Computed values

Nb4C3 in #139, on the lattice of W4C3 by r2SCAN -> basal-plane resistivity due to electron-phonon scattering at 300 K 26.13 μΩ cm, phonon-induced electrical resistivity in the c direction at 300 K 62.24 μΩ cm, electron-phonon coupling constant λ 0.602, mean free path of electrons at 300 K 5.228 nm
RuCu4Al5 in P4/m by r2SCAN -> basal-plane resistivity due to electron-phonon scattering at 300 K 12.44 μΩ cm, phonon-induced electrical resistivity in the c direction at 300 K 11.05 μΩ cm, electron-phonon coupling constant λ 0.221, mean free path of electrons at 300 K 19.68 nm
Ag, +1.5% biaxial strain in the (111) plane by r2SCAN -> basal-plane resistivity due to electron-phonon scattering at 300 K 1.963 μΩ cm, phonon-induced electrical resistivity in the c direction at 300 K 1.865 μΩ cm, electron-phonon coupling constant λ 0.153, mean free path of electrons at 300 K 45.96 nm [expt.: unstrained Ag (Fm-3m): resistivity = 1.6 μΩ cm (bulk), resistivity = 1.63 μΩ cm (bulk), electron–phonon coupling constant = 0.1 (point-contact (transport-like) lambda, free-electron model, point-contact spectroscopy)]
Pt3Sn in P63/mmc, on the lattice of Ni3Sn by r2SCAN -> basal-plane resistivity due to electron-phonon scattering at 300 K 15.14 μΩ cm, phonon-induced electrical resistivity in the c direction at 300 K 3.792 μΩ cm, electron-phonon coupling constant λ 0.235, mean free path of electrons at 300 K 17.64 nm [expt.: Pt3Sn (Pm-3m): resistivity = 162 μΩ cm (film, 60 nm, 295 K, DC transport on a Hall bar)]